DFT results

## weberite-type TaLa3O7
r2SCAN results
formation energy per atom: -3.6 eV atom⁻¹

## RhSbS [P213]
r²SCAN+rVV10 results
CBM effective mass: 2.27 m_e

## Pd7YAs2 [I4/mmm]
r²SCAN, from the optical spectrum results
ωp,intra: 3.93 eV

## orthorhombic MnHoO3
HSE06 results
remark: 4f levels left out
computed energy band gap: 2.7 eV
measured: MnHoO3 (P63cm): optical gap 1.35 eV (powder, absorption edge)

## PON [Pnma]
PBEsol results
net spin moment: 0.0 Bohr magnetons per atom

## BaPtHI [R3m]
HSE06 results
computed energy band gap: 3.8 eV

## GaAuP4 [C2221]
r2SCAN results
net spin moment: 0.0 Bohr magnetons per atom

## Be2SrN2 [I4/mcm]
r²SCAN+rVV10 results
net spin moment: 0.0 Bohr magnetons per atom

## B2S3 [P63/mcm]
r2SCAN results
average volume per atom: 19 Å^3/atom
measured: B2S3 (P21/c): volume 20.04 Å³/atom (diffraction)

## CdMg2Ca2 [I4/mmm], wavelength: 532, thickness: 10
PBEsol, from the optical spectrum results
ωp,intra: 5.37 eV

## Cu3LiN [Pm-3m]
r2SCAN results
average volume per atom: 11 Å^3/atom

## VTaCaO6 [Cm]
r²SCAN+rVV10 results
remark: without LO-TO splitting
highest phonon wavenumber at q = 0 (without LO–TO splitting): 907 cm-1

## Tc3ReZr2 [R-3m]
r2SCAN results
net spin moment: 0.0 Bohr magnetons per atom

## MgZnTe2 [Pmn21]
r²SCAN+rVV10 results
mass density: 4.67 g/cm3
energy above the convex hull of competing phases: 16 meV per atom
cohesive energy: 2.89 eV atom⁻¹

## TlCdK [Imma]
r2SCAN results
average volume per atom: 31 Å^3/atom

## Sn2MgCaO6 [R3]
r2SCAN results
mass density: 5.40 g/cm3
energy above the convex hull of competing phases: 25 meV per atom
cohesive energy: 5.12 eV atom⁻¹

## ZrIBr [P21/m]
PBE+D3 results
formation energy per atom: -1.1 eV atom⁻¹

## Sn3Li7 [P21/m]
r2SCAN results
net spin moment: 0.0 Bohr magnetons per atom

## YAgS2 [R-3m]
HSE06 results
computed energy band gap: 3.0 eV

## Ag2SO4 [Ccce]
r²SCAN+D4 results
minimum energy spacing between the highest and second-highest valence bands near the band edge: 0.54 eV
effective hole mass mh* along the direction of smallest mass: 0.74 m_e
hole effective mass in the heaviest direction: 1.39 m_e
splitting between the top two valence bands at the VBM: 0.68 eV

## AgLiI2 [P-4m2]
r²SCAN+rVV10 results
bulk modulus B: 22 GPa

## Ba3O2CN2 [P-3m1]
HSE06+D3 results
computed energy band gap: 3.7 eV

## FeHf6Sb2 [P-62m]
r2SCAN results
mass density: 12.28 g/cm3
energy above the convex hull of competing phases: -17 meV per atom
cohesive energy: 5.76 eV atom⁻¹
D(EF): 0.72 per eV per atom

## CdHgPtCs2 [Immm]
r2SCAN results
mass density: 7.48 g/cm3
cohesive energy: 1.95 eV atom⁻¹
D(EF): 0.39 per eV per atom